Calculated properties

With PET-OMAD-S (machine-learned potential), we obtain for chalcopyrite cadmium germanium phosphide (#122) a volume of 22.1 Å3/atom. As measured, it has a volume of 22.15 Å³/atom (diffraction). Calculations on trigonal CdSnSeTe (#156) with PET-OMAD-S (machine-learned potential) yield a volume of 32.9 Å3/atom. With DFT-PBEsol, we obtain for AlB2-type magnesium diboride (#191) a volume of 9.5 Å3/atom. Experimentally, it has a volume of 9.68 Å³/atom (diffraction). Calculations on B19 WIr (biaxially strained by -0.75% in the (001) plane) with PET-OMat-S (machine-learned potential) yield a volume of 15.0 Å3/atom. Experiment gives unstrained WIr (Pmma) a volume of 14.78 Å³/atom (diffraction). With DFT (LDA), we obtain for cubic sodium iodide (#225) a volume of 30.6 Å3/atom. In the lab, it shows a volume of 33.90 Å³/atom (diffraction). Calculations on graphite (carbon) (#194) with r2SCAN+rVV10 yield a volume of 8.7 Å3/atom. Measurements on it find a volume of 8.82 Å³/atom (diffraction). With DFT (LDA), we obtain for antifluorite lithium oxide (external pressure of 6 GPa) a volume of 7.5 Å3/atom. When Li2O (Fm-3m) at ambient pressure is measured, the volume is 8.22 Å³/atom (diffraction). With DFT-r2SCAN, we obtain for rhombohedral KO3Br (#160) (external pressure of 3 GPa) a volume of 15.2 Å3/atom. Measurements on KO3Br (R3m) at ambient pressure find a volume of 16.95 Å³/atom (diffraction). Calculations on tetragonal SnGe4Si (#119) with PET-OMAD-S (machine-learned potential) yield a volume of 24.0 Å3/atom. Calculations on orthorhombic ordered Sc0.25Ga0.5In0.25N (#65) with DFT-r2SCAN yield a volume of 10.9 Å3/atom. With PET-OMAD-S (machine-learned potential), we obtain for Si2GeC (P-4m2) a volume of 15.0 Å3/atom. Calculations on rhombohedral PbCdSe2 (#166) with DFT-PBEsol yield a volume of 25.3 Å3/atom. With PW91, we obtain for L12 ZrIr3 (#221) a volume of 15.8 Å3/atom. Measurements on ZrIr3 (Pm-3m) find a volume of 15.33 Å³/atom (diffraction). Calculations on indium nitride (external pressure of 20 GPa) with DFT-PBEsol yield a volume of 13.7 Å3/atom. In experiments on InN (P63mc) at ambient pressure, the volume is 15.39 Å³/atom (diffraction). With DFT-PBEsol, we obtain for antifluorite potassium selenide (#225) a volume of 36.8 Å3/atom. In the lab, it shows a volume of 37.69 Å³/atom (diffraction). With PET-MAD-S 1.6+D3(BJ) (machine-learned potential), we obtain for cubic cesium potassium antimonide (#225) a volume of 38.3 Å3/atom. Calculations on Ti2Mo3 (R-3m) with optB88-vdW yield a volume of 15.9 Å3/atom. With DFT-r2SCAN, we obtain for trigonal CaAl2Si2 (#164) a volume of 21.1 Å3/atom. In the lab, it shows a volume of 21.11 Å³/atom (diffraction). With LAK, we obtain for C15 CaAl2 (Fd-3m) a volume of 21.1 Å3/atom. As measured, it has a volume of 21.49 Å³/atom (diffraction). Calculations on hexagonal LaRu2 (#191) with MACE-MPA-0 (machine-learned potential) yield a volume of 22.4 Å3/atom. In the lab, LaRu2 (Fd-3m) shows a volume of 19.49 Å³/atom (diffraction). With DFT-r2SCAN, we obtain for trigonal TaTiMoP3 (#156) a volume of 15.2 Å3/atom. With DFT-PBEsol, we obtain for cubic Ti3AlC (#221) a volume of 14.2 Å3/atom. With PET-MAD-S 1.6 (machine-learned potential), we obtain for tetragonal TaMo2 (#139) a volume of 16.4 Å3/atom. With WC, we obtain for cubic boron nitride (external pressure of 12 GPa) a volume of 5.7 Å3/atom. As measured, BN (F-43m) at ambient pressure has a volume of 5.91 Å³/atom (diffraction). Calculations on rhombohedral NaNCO (#160) with MACE-MPA-0 (machine-learned potential) yield a volume of 15.0 Å3/atom. As measured, it has a volume of 13.93 Å³/atom (diffraction). Calculations on monoclinic SrMg2Sb2 (#12) with DFT-PBEsol yield a volume of 29.7 Å3/atom. Experiment gives SrMg2Sb2 (P-3m1) a volume of 29.96 Å³/atom (diffraction). With PET-OMAD-S (machine-learned potential), we obtain for defect chalcopyrite cadmium thioaluminate (#82) a volume of 22.1 Å3/atom. Measurements on it find a volume of 22.82 Å³/atom (diffraction). With RPBE, we obtain for zinc-blende ZnSe (F-43m) (+1% biaxial strain in the (111) plane) a volume of 25.8 Å3/atom. When unstrained ZnSe (F-43m) is measured, the volume is 22.76 Å³/atom (diffraction). With DFT-PBEsol, we obtain for tetragonal WCu (#129) a volume of 13.9 Å3/atom. Calculations on cubic vanadium (#229) with MS2 yield a volume of 13.1 Å3/atom. Experimentally, it has a volume of 13.86 Å³/atom (diffraction). With PET-MAD-S 1.6 (machine-learned potential), we obtain for cubic aluminum nitride (#216) a volume of 10.4 Å3/atom. Experimentally, AlN (P63mc) has a volume of 10.43 Å³/atom (diffraction). With DFT-PBE, we obtain for AuIn2 (Fm-3m) a volume of 24.8 Å3/atom. Measurements on it find a volume of 22.91 Å³/atom (diffraction).